Calculated properties

Within r²SCAN, Pt2AgCu5 (I4/mmm, #139) is found to have a cell volume per atom of 13 A^3/atom.
α-iron disilicide was studied in optB88-vdW, where its cell volume per atom equals 13 A^3/atom. When FeSi2 (P4/mmm) is measured, the volume is 12.88 Å³/atom (diffraction).
Ca2PdNiZn (Imm2, #44) was studied in LDA, where its cell volume per atom equals 19 A^3/atom.
wurtzite beryllium monoxide was studied in MACE-MPA-0 (machine-learned potential), where its cell volume per atom equals 7 A^3/atom. Measurements on BeO (P63mc) find a volume of 6.90 Å³/atom (diffraction).